Computed values

[HSE06] Sr2HgPBi (space group P-1), As substituting for Bi, 1 in 6: calculated widest gap near the Fermi level = 0.231 eV, calculated gap between filled and empty levels = 0.231 eV
[HSE06] ordered In0.125Al0.875N (space group Pm), oxygen atom occupying a nitrogen lattice site (site 2 of 8), 1 out of 16: calculated widest gap near the Fermi level = 3.144 eV, calculated gap between filled and empty levels = 0.000 eV
[HSE06] MgHg6Te7 (space group Cm), neutral mercury self-interstitial, 42-atom supercell: calculated widest gap near the Fermi level = 0.222 eV, calculated gap between filled and empty levels = 0.222 eV
[PBE0] Al6N5P (space group P31m): calculated widest gap near the Fermi level = 5.130 eV, calculated gap between filled and empty levels = 5.130 eV
[HSE06] MgGa11B3N3P12 (space group Cm): calculated widest gap near the Fermi level = 1.565 eV, calculated gap between filled and empty levels = 0.000 eV
[rVV10] NbSeI3 (space group C2/c), chlorine atom occupying a selenium lattice site, 1 out of 8 (remark: doubtful: it relaxed to a cell whose proportions differ from the given one's by over 8%): calculated widest gap near the Fermi level = 0.251 eV, calculated gap between filled and empty levels = 0.078 eV
[mBEEF] AlSb (space group F-43m), Pb substituting for Al, 1 in 27: calculated widest gap near the Fermi level = 0.541 eV, calculated gap between filled and empty levels = 0.000 eV [lab value: undoped AlSb (zincblende, F-43m): band gap = 1.58 eV (300 K)]
[r2SCAN+D3(BJ)-ATM] monoclinic double perovskite Sr2ScNbO6: calculated widest gap near the Fermi level = 3.558 eV, calculated gap between filled and empty levels = 3.558 eV
[HSE06] beta-Ge3N4, arsenic atom occupying a nitrogen lattice site (site 2 of 2), 1 out of 24 (remark: doubtful): calculated widest gap near the Fermi level = 1.899 eV
[PBEsol] monoclinic AlNbO4 (space group C2/m), Hf substituting for Al, 1 in 6: calculated widest gap near the Fermi level = 3.377 eV, calculated gap between filled and empty levels = 0.000 eV
[HSE06+D3(BJ)] CdI2-type SnSe2, calcium atom occupying a tin lattice site, 1 out of 9: calculated widest gap near the Fermi level = 0.732 eV, calculated gap between filled and empty levels = 0.000 eV [lab value: SnSe2 (P-3m1): band gap = 1.0 eV (n-type)]
[HSE06] Ca3NSb (space group P63/mmc), selenium atom occupying an antimony lattice site, 1 out of 6: calculated widest gap near the Fermi level = 1.239 eV, calculated gap between filled and empty levels = 0.000 eV
[B3LYP] ordered Sn0.5Ge0.5Se (space group P21/c), neutral oxygen interstitial, 32-atom supercell: calculated widest gap near the Fermi level = 1.810 eV, calculated gap between filled and empty levels = 1.810 eV
[HSE06] Cd2Zn3S5 (space group Cm), P substituting for S (next to 4 Zn), 1 in 15 (remark: doubtful): calculated widest gap near the Fermi level = 2.272 eV
[PBEsol] GaAl6As7 (space group I-4m2), neutral arsenic vacancy (site 4 of 4), 28-atom supercell: calculated widest gap near the Fermi level = 0.474 eV, calculated gap between filled and empty levels = 0.000 eV
[HSE06] delafossite CuGaO2 (space group R-3m), zirconium atom occupying a copper lattice site, with 25% zirconium (remark: doubtful: the cells may be in different spin or electronic states, so their differences needn't come from the stated change): calculated widest gap near the Fermi level = 1.131 eV, calculated gap between filled and empty levels = 0.000 eV [lab value: undoped CuGaO2 (R-3m): band gap = 2.55 eV (powder, optical absorption)]
[r2SCANh] baddeleyite-type TiO2 (space group P21/c), palladium atom occupying a titanium lattice site, 1 out of 8: calculated widest gap near the Fermi level = 2.666 eV, calculated gap between filled and empty levels = 2.666 eV [lab value: undoped TiO2 (phase not stated): band gap = 3.0 eV (bulk)]
[HISS] GaAl3B4CN7 (space group P1), middle pair (remark: doubtful: the cells may differ in a second way, such as a distortion that only some of them made, so their differences needn't come from the stated change): calculated widest gap near the Fermi level = 3.505 eV, calculated gap between filled and empty levels = 3.505 eV
[r2SCAN] Li2In2STe3 (space group C2): calculated widest gap near the Fermi level = 1.872 eV, calculated gap between filled and empty levels = 1.872 eV
[BEEF-vdW] YSc4CuS8 (space group R3m), arsenic atom occupying a sulfur lattice site (next to 1 Cu and 3 Sc), 1 out of 16: calculated widest gap near the Fermi level = 0.761 eV, calculated gap between filled and empty levels = 0.000 eV
[HSE06] Ga5Al3As4Sb4 (space group Cm), bismuth atom occupying an antimony lattice site (site 1 of 4), 1 out of 8: calculated widest gap near the Fermi level = 0.576 eV, calculated gap between filled and empty levels = 0.576 eV
[HSE06] chalcopyrite ZnSiN2: calculated widest gap near the Fermi level = 4.590 eV, calculated gap between filled and empty levels = 4.590 eV
[HSE06] MgCd3Hg2Te6 (space group P3m1): calculated widest gap near the Fermi level = 0.847 eV, calculated gap between filled and empty levels = 0.847 eV
[TM] tetragonal WO3 (space group P4/ncc), rhodium atom occupying a tungsten lattice site, with 12.5% rhodium (remark: doubtful: the moment doesn't fit the electron count, so bands are partly filled on this k-mesh): calculated widest gap near the Fermi level = 0.322 eV, calculated gap between filled and empty levels = 0.000 eV [lab value: undoped WO3 (monoclinic, P21/c): band gap = 2.8 eV]
[HSE06] Chevrel-phase Mo3S4: calculated widest gap near the Fermi level = 0.596 eV, calculated gap between filled and empty levels = 0.030 eV [lab value: band gap = 0 eV (Mo6PbS8 type, a metal, no gap)]
[r2SCAN+rVV10] PbSnO3 (space group R-3), antimony atom occupying a tin lattice site, 1 out of 8: calculated widest gap near the Fermi level = 3.096 eV, calculated gap between filled and empty levels = 0.000 eV [lab value: undoped PbSnO3 (Fd-3m): band gap = 2.8 eV (powder, UV-vis diffuse reflectance)]
[HSE06] AgAlS2 (space group Pna21), selenium atom occupying a sulfur lattice site (site 2 of 2), 1 out of 16: calculated widest gap near the Fermi level = 3.181 eV, calculated gap between filled and empty levels = 3.181 eV [lab value: undoped AgAlS2 (I-42d): band gap = 3.13 eV (single crystal, room-temperature gap)]
[evGW0@r2SCAN] Cu2O (space group Pn-3m), chromium atom occupying a copper lattice site, 1 out of 16: calculated widest gap near the Fermi level = 0.426 eV, calculated gap between filled and empty levels = 0.426 eV [lab value: undoped Cu2O (Pn-3m): band gap = 2.1 eV (298 K)]
[AK13] SnGeSi (space group I-4m2), carbon atom occupying a germanium lattice site, with 25% carbon: calculated widest gap near the Fermi level = 0.240 eV, calculated gap between filled and empty levels = 0.240 eV
[HSE06] TlMnAlF6 (space group P312), neutral thallium self-interstitial, 27-atom supercell: calculated widest gap near the Fermi level = 4.381 eV, calculated gap between filled and empty levels = 0.000 eV, net spin moment of the cell = 16 μB, largest spin moment on one atom = 4.644 μB
[PBEsol] TiS2I2, 2D sheet (remark: doubtful): calculated widest gap near the Fermi level = 0.942 eV
[r2SCAN] ordered InAs0.875Sb0.125 (space group R3), neutral arsenic antisite on the indium site (site 2 of 4), 32-atom supercell: calculated widest gap near the Fermi level = 0.426 eV, calculated gap between filled and empty levels = 0.426 eV